B2 OsTi by DFT (r2SCAN) -> bulk elastic modulus 264 GPa
olivine-type CaYGaO4 (space group Pnma) by a hybrid's calculation of manganese's light (HSE06 ΔSCF on r²SCAN+U's structure, scaled to measurement) -> emission energy Eem of Mn²⁺ 1.746 eV
Ga16Rh7Zr6 (110) surface (space group Fm-3m) by DFT (PBEsol) -> surface energy σ 1.57 J/m2
Al2Au3Ga (11-1) surface (space group P21/m) by DFT (r2SCAN) (remark: on (11−1), N next to Al, H to Au) -> Ea(NH3* dissociation, r2SCAN) 1.20 eV, activation barrier Ea for dissociative adsorption of NH3(g) calculated with the r2SCAN functional 0.01 eV, r2SCAN saddle-point energy for NH3 dissociation 0.015 eV
As2OSr4 (space group I4/mmm) by DFT (r2SCAN) -> shear modulus of elasticity 36 GPa, elastic modulus 87 GPa
Ca8O38SbTa11 (001) surface (space group P2) by DFT (r2SCAN) -> surface energy σ 1.08 J/m2
C3Ti4 (010) surface (space group Cmmm) by DFT (r2SCAN) -> ΔE_ads of undissociated NH3 at the r²SCAN level -0.84 eV
Br6O4Pr3Ta (10-10) surface (space group P63/m) by band alignment in G0W0 (on r²SCAN's bands) (remark: 4f levels left out) -> G0W0 ionization potential 9.33 eV, one-shot GW electron affinity at the most stable facet 4.10 eV
AgMg2GaTe4 (space group I-42m) by hybrid DFT (HSE06) -> computed direct gap Eg^dir 2.13 eV, computed energy gap including spin-orbit interaction 1.89 eV
AgCu3Al4Se8 (space group P1) by hybrid DFT (HSE06) -> hole Fermi surface complexity factor (HSE06) 0.9, smallest eigenvalue of the HSE06 hole effective mass tensor 0.62 m_0, largest principal hole effective mass (HSE06) 1.16 m_0, min[E_VB1(k) − E_VB2(k)] for the top two valence bands near the VBM (HSE06) 0.09 eV, assured valence-band Fermi surface complexity factor Nv*K* from HSE06 0.9, assured hole density-of-states effective mass (HSE06) 0.79 m_0
Ca2F7Rb3 (001) surface (space group I4/mmm) by DFT (r2SCAN) -> ionization energy 6.85 eV
Be2N3P (space group Cmc21) by derived from a search for surface states (r²SCAN) -> fraction of the bulk semilocal band gap retained at the surface 94 %
CSc2 (space group P-3m1), P_{i} by DFT (r2SCAN) -> single-atom phosphorus binding energy in the host 2.61 eV, V(host + one P atom) − V(host) 17.3 Å³, ΔM_tot of the cell on adding one P atom 0.00 μB
Al4SnO7 (space group Pmn21) by G₀W₀@r²SCAN -> computed Eg (G0W0) 6.08 eV
BrCu2S (213) surface (space group I-42d) by r²SCAN+rVV10 -> surface energy σ 0.51 J/m2
michenerite (BiPdTe) by DFT (r2SCAN) -> computed band gap 0.00 eV [experimental value: band gap 0 eV (cobaltite type, a metal, no gap)]
AlLiS2 (space group I-42d) by hybrid DFT (HSE06) -> computed band gap 4.60 eV
In2NdRh (space group Cmcm) by r²SCAN+rVV10 -> E_f -0.73 eV atom⁻¹
GaAl3O6 (space group R-3), interstitial O by DFT (r2SCAN) -> single-atom oxygen binding energy in the host -3.59 eV, V(host + one O atom) − V(host) 7.3 Å³, ΔM_tot of the cell on adding one O atom 0.00 μB
As3Cu12S16V (10-14) surface (space group R3c) by DFT (r2SCAN) (remark: may be polar) -> surface energy σ 0.47 J/m2
ilmenite-type CaO3Sn by hybrid DFT (HSE06) -> computed band gap 4.85 eV [experimental value: band gap 4.4 eV (powder, optical absorption)]
CeO24Sr8Zr7 (space group P-1) by r²SCAN0 -> E_f -3.60 eV atom⁻¹
GdIrMg2 (010) surface (space group Cmcm) by DFT (r2SCAN) -> work function φ 2.88 eV
orthorhombic CaTiO3 (space group Pnma) by r²SCAN+rVV10, without spin-orbit coupling, over all directions -> electron band mass 0.92 m_0
FeO48Sc7W12 (space group P1) by DFT (r2SCAN) -> volume 18.1 Å^3/atom
Al14O33Sr12 (310) surface (space group I-4) by DFT (r2SCAN) (remark: perhaps lowered by a distortion) -> surface energy σ 1.11 J/m2
Sc5Si6 (space group Cmmm) by DFT (r2SCAN) -> net spin moment 0.00 μ_B/atom
dhcp La (20-23) surface by DFT (r2SCAN) -> surface energy σ 0.78 J/m2
CeTi4N6 (space group Cmcm) by DFT (r2SCAN) -> E_f -1.80 eV atom⁻¹
Ga2Gd (space group P6/mmm) by DFT (r2SCAN) -> mass per unit volume 7.72 g/cm^3, energy relative to competing phases -81 meV atom⁻¹, cohesive energy of the solid 3.98 eV atom⁻¹, DOS at EF 0.36 per eV per atom
Bi16O40SiZr7 (space group Cm) by r²SCANh -> volume 13.3 Å^3/atom
Ba4MnO8Ti (space group Cmmm) by r²SCAN+U -> surface oxygen vacancy formation energy 2.97 eV